Calculated properties

| Formula | Space group | experiment | Method | Result |
|---|---|---|---|---|
| RbPb<sub>2</sub>Br<sub>5</sub> | Cmmm | RbPb2Br5 (I4/mcm): optical gap = 3.42 eV (polarized optical absorption edge) | HSEsol | calculated band gap 2.54 eV |
| Li2NiW2O8 | P-1 | - | r²SCAN+U | net magnetic moment 0.00 μB/atom |
| Cr<sub>2</sub>PtGe | P4/mmm | - | DFT-PBE | formation energy -0.16 eV/atom |
| RbNbB<sub>2</sub>O<sub>6</sub> | Pmn2<sub>1</sub> | - | DFT-HSE06 | calculated band gap 5.01 eV |
| double perovskite Ca<sub>2</sub>FeReO<sub>6</sub> | - | ordered moment = 4 μB (monoclinic double perovskite, low-temperature phase 1, for Fe, 2 K, neutron powder diffraction), saturation moment per atom = 0.22 μB (double perovskite, 4.2 K, at 5 T) | DFT-r2SCAN | largest atomic moment 3.74 μB; magnetisation 0.00 T; lead of parallel spins over the best other order -73 meV per magnetic atom |
| Os<sub>2</sub>Al<sub>3</sub> | I4/mmm | - | DFT-r2SCAN | net magnetic moment 0.00 μB/atom |
| SnBr2 | C2/m | SnBr2 (Pnma): band gap = 3.4 eV (powder, 300 K, diffuse reflectance) | DFT-HSE06 | calculated band gap 2.49 eV |
| ordered V<sub>3</sub>Ga<sub>0.5</sub>Al<sub>0.5</sub> | Pm-3 | - | DFT-PBE | largest atomic moment 0.18 μB; magnetisation 0.17 T; size of the spin polarisation at Fermi level 13 %; lead of parallel spins over the best other order 1 meV per magnetic atom |
| Sr<sub>2</sub>NbN<sub>3</sub> | C2/c | - | DFT-r2SCAN | formation energy -1.29 eV/atom |
| CuPd<sub>2</sub>Cl<sub>6</sub> | P-1 | - | r²SCAN+rVV10 | volume 22.9 Å³/atom |
| Fe<sub>2</sub>TiAl | P4/mmm | Fe2TiAl (phase not stated): saturation moment per atom = 0.0275 μB (4.2 K) | DFT-r2SCAN | net magnetic moment 0.00 μB/atom |
| BaSrOI2 | Ima2 | - | r²SCAN+rVV10 | net magnetic moment 0.00 μB/atom |